Calculated properties

Calculations on AuCu3-type ScIn₃ (lattice fixed to that of YIn₃) with DFT (r2SCAN) yield an electronic DOS in a window of about ±0.2 eV centered on the Fermi energy of 0.469 states/eV per atom, a Fermi velocity averaged over the Fermi surface of 6.577 10⁵ m/s, a Drude plasma energy ħω_p averaged over directions of 6.184 eV and a directionally averaged resistivity–mean free path product of 10.92 10⁻¹⁶ Ω m².
Calculations on SnSi5 [I-4m2] with DFT-LDA yield a shear modulus (VRH average) of 51.67 GPa, an aggregate Young's modulus Y (VRH) of 128.6 GPa, a C11 of 161.5 GPa, a C12 of 32.63 GPa and a C13 of 57.68 GPa.
Calculations on ScAuGe [P6₃mc] ((0001) in-plane biaxial strain of -4.5%, no out-of-plane cell relaxation) with DFT (PBEsol) (remark: doubtful) yield an electrical resistivity at 300 K of 59 μΩ·cm. In experiments on unstrained ScAuGe (P63mc), the resistivity is 60 μΩ cm (polycrystal, 300 K).
With DFT (PBEsol), we obtain for rock-salt SrS [Fm-3m] (at 6 GPa) (remark: without LO-TO splitting) a highest-frequency Γ mode without LO–TO splitting of 223 1/cm. In experiments on SrS (Fm-3m) at ambient pressure, the zone-centre TO phonon is 185 cm⁻¹.
With PET-OMAD-S (machine-learned potential), we obtain for CsLuS₂ [R-3m] a bulk modulus B0 of 41 GPa.
With DFT (PBEsol), we obtain for Cd2ZnSe3 [I-4m2] a V/N of 26 Å³ per atom.
Calculations on rutile-type silicon dioxide (uniaxially strained by -2.4% along [110]) with DFT (PBEsol) yield a direction-averaged hole mass mh (harmonic mean) of 1.173 m₀, a ΔE vs. the undeformed cell of 9.022 meV atom⁻¹ and a uniaxial stress (+ tensile, − compressive) of -15.21 GPa.
With PET-MAD-S 1.6 (machine-learned potential), we obtain for Re [Im-3m] a total energy relative to the hexagonal close-packed (A3) phase of 272.3 meV atom⁻¹.
Calculations on zinc aluminate spinel (under an applied pressure of 3 GPa) with PET-OMat-S (machine-learned potential) yield a V/N of 10 Å³ per atom. Experimentally, ZnAl2O4 (Fd-3m) at ambient pressure has a volume of 9.46 Å³/atom (diffraction).
Calculations on Cd₃HgTe₄ [P-43m] with DFT-LDA yield a V/N of 33 Å³ per atom.
With DFT (PBEsol), we obtain for NiB [Cmcm] (+3% biaxial strain in the (001) plane, other dimensions held) (remark: without LO-TO splitting) a highest-frequency Γ mode without LO–TO splitting of 757 1/cm.
Calculations on TiTaRu₂ [P4/mmm] with DFT (PBEsol) yield a directionally averaged resistivity–mean free path product of 9.671 10⁻¹⁶ Ω m², a basal-plane ρλ of 10.79 10⁻¹⁶ Ω m², a ρ0 × λ (∥ c) of 8.013 10⁻¹⁶ Ω m², a Poisson's ratio νH in the Hill approximation of 0.351, a vL (polycrystal) of 5.462 km s⁻¹ and a vt (polycrystal) of 2.618 km s⁻¹.
Calculations on B1 lead(II) selenide (under an applied pressure of 6 GPa) with DFT (PBE) yield a bulk modulus B0 of 72 GPa. When PbSe (Fm-3m) at ambient pressure is measured, the bulk modulus is 54.1 GPa.
Calculations on In₃BP₄ [P-43m] with DFT-LDA yield a conduction-band effective mass of 0.28 m₀.
Calculations on AgPt [P-3m1] with DFT (PBEsol) yield a bulk modulus B0 of 193 GPa.
With DFT (PBE), we obtain for TiMo [Pm-3m] a V/N of 16 Å³ per atom.